According to r²SCAN, K3Tl2AuO2Te (P-4m2) has a volume of 29.1 Å³/atom.
According to r²SCAN, Ni3PO7 (R3m) has a largest spin moment on one atom of 1.810 μB.
According to HSE, MgPbZn₂Se₂S₂ (No. 8) has a formation energy of -0.84 eV/atom.
According to PBEsol+DMFT, Mn4Co5 (I4/mmm) has a largest lasting moment of a d shell in the paramagnet of 3.412 μB and a largest instantaneous moment of a d shell of 3.603 μB.
At the vdW-DF3-opt1 level, Sr₂SnSb₂ (No. 71) shows a density of states within about 0.2 eV of the Fermi level of 0.385 states/eV per atom.
According to LDA, COSe (No. 160) (ε_biax = +3% in the (101̄0) plane) has a lowest optical phonon at the zone centre (negative if imaginary) of 88.19 cm⁻¹.
At the PET-MAD-S 1.6 (machine-learned potential) level, CdHgSTe (No. 156) (remark: without LO-TO splitting) shows a highest zone-center phonon of 236 cm-1.
According to r²SCAN, YGa (No. 63) (uniaxially strained by +1% along [100]) has a density of states within about 0.2 eV of the Fermi level of 0.732 states/eV per atom, a mean Fermi velocity of 3.141 10⁵ m/s, an energy relative to the unstrained cell of 0.730 meV/atom and a uniaxial stress, positive in tension of 0.929 GPa.
At the GGA-PBEsol level, mitrofanovite Pt3Te4 (R-3m) (at 0.5 GPa) shows a volume of 23.0 Å³/atom. In experiments on Pt3Te4 (R-3m) at ambient pressure, the volume is 23.21 Å³/atom (diffraction).
At the PET-OMAD-S (machine-learned potential) level, Ba₂CdIn₇ (No. 115) shows a volume of 28.8 Å³/atom.
At the r²SCAN level, Cd₃GeO₄ (No. 1) shows a volume of 16.6 Å³/atom.
According to rev-vdW-DF2, SnSeTe (P3m1) (on the lattice of PtSeTe) has a density of states within about 0.2 eV of the Fermi level of 0.397 states/eV per atom and a mean Fermi velocity of 9.625 10⁵ m/s.
According to HSE, In₇P₂As₃Sb₂ (No. 8) has a theoretical smallest direct gap of 0.183 eV.
According to GGA-PBEsol, ordered Ta₃W₀.₅Mo₀.₅ (No. 65) has a density of states within about 0.4 eV of the Fermi level of 1.064 states/eV per atom and an energy relative to the I4/mmm order of -0.743 meV/atom.
According to r2SCAN+rVV10, HfMo₃Se₂Te₆ (No. 156) (uniaxially strained by +2.4% along [0001]) has a volume of 26.1 Å³/atom.
At the vdW-DF-cx level, 1T-MnTe2 (P-3m1) shows an elastic constant C12 of 19.40 GPa, an elastic constant C13 of 32.75 GPa, an elastic constant C33 of 55.25 GPa, an elastic constant C44 of 16.35 GPa, a largest spin moment on one atom of 3.413 μB and a Poisson's ratio (Hill average) of 0.318. In experiments on MnTe2 (cubic, Pa-3), the ordered moment is 5 μB (for Mn, 4.2 K).